{"compound": "B2 ZnY", "space_group": "Pm-3m", "method": "PBEsol", "density of states within about 0.2 eV of the Fermi energy [states/eV per atom]": 1.160, "mean carrier speed at the Fermi energy [10⁵ m/s]": 2.861, "G_H [GPa]": 34.41, "VRH Young's modulus [GPa]": 87.91, "elastic constant C11 [GPa]": 94.87, "elastic constant C12 [GPa]": 51.28, "lab value": "C11 = 99.7 GPa (single crystal, single-crystal measurement), C12 = 46.5 GPa (single crystal, single-crystal measurement)"}